Simulation summary

HSE06 gives NiAs-type SnCu (+1.2% (10$\bar{1}$0) biaxial strain) an atomic volume of 19.1 Å³ per atom. When unstrained SnCu (P63/mmc) is measured, the volume is 19.33 Å³/atom (diffraction).
HSE06 gives Sc$_{3}$Co$_{2}$Ga [P4/mmm] a K$_{0}$ of 88 GPa.
GGA-PBEsol gives MgTi$_{2}$Zr [P4mm] a lowest zone-center optical phonon frequency (negative if imaginary) of 120.6 cm-1, a ρ$_{ph}$(300 K) in the ab plane of 54.93 μΩ cm, a phonon-limited electrical resistivity ρ$_{c}$ at 300 K of 68.15 μΩ cm, an EPC constant λ of 0.491 and a mean free path of electrons at 300 K of 3.845 nm.
SevenNet-0 (machine-learned potential) predicts that Ca$_{4}$As$_{2}$BrI [R$\bar{3}$m] has a Voigt–Reuss–Hill shear modulus of 12.95 GPa, a VRH Young's modulus of 34.22 GPa, a single-crystal elastic constant C11 of 62.20 GPa, a single-crystal elastic constant C12 of 28.78 GPa, a single-crystal elastic constant C13 of 19.05 GPa and a single-crystal elastic constant C33 of 39.84 GPa.
GGA-PBEsol gives Mo4Pt3Ir [Cmm2] an electron-phonon resistivity at 300 K of 14.7 μΩ cm.
GGA-PBEsol predicts that AlWO$_{4}$ [Cmmm] has a heat of formation of -2.54 eV/atom.
GGA-PBEsol gives KNaZrCl$_{6}$ [I$\bar{4}$] (remark: doubtful) an effective mass of electrons of 2.29 m₀.
AM05 predicts that CaIr3B [Pm-3m] has an atomic volume of 14.4 Å³ per atom.
GGA-PBEsol predicts that TiSi$_{4}$C$_{5}$ [Imm2] has an elastic Debye temperature θ$_{D}$ of 886.7 K.
r2SCAN+D3(BJ) gives HfZr$_{3}$F$_{8}$ [R3m] a lowest zone-center optical phonon frequency (negative if imaginary) of 138.6 cm-1.
optB88-vdW gives Zr$_{4}$CuPd$_{3}$Al$_{4}$ [P2/m] (remark: doubtful: it includes the strain energy of another functional's geometry) a heat of formation of -0.64 eV/atom.
rev-vdW-DF2 gives NiAs-type TiAs [P6$_{3}$/mmc] (shear strain of +4.5% between the [11$\bar{2}$0] and [1$\bar{1}$00] directions) a density of states within about 0.2 eV of the Fermi energy of 0.824 states/eV per atom, a mean Fermi velocity ⟨v$_{F}$⟩ of 2.893 10⁵ m/s, a strain-induced change in total energy of 5.815 meV atom⁻¹ and a shearing stress of 2.322 GPa.
r²SCAN gives In$_{3}$N$_{2}$P [P31m] an atomic volume of 18.6 Å³ per atom.
HSE06 predicts that Hf$_{2}$C [P$\bar{3}$m1] (lattice fixed to that of Ta$_{2}$C) has a density of states within about 0.2 eV of the Fermi energy of 0.353 states/eV per atom and a mean Fermi velocity ⟨v$_{F}$⟩ of 4.654 10⁵ m/s.
r²SCAN gives BaSrAsBr [R3m] a total (electronic + ionic) dielectric constant of 12.3.
HSEsol gives Ta2NbRu6Pt3 [C2/m] (at 8 GPa) a density of states within about 0.4 eV of the Fermi energy of 0.451 states/eV per atom.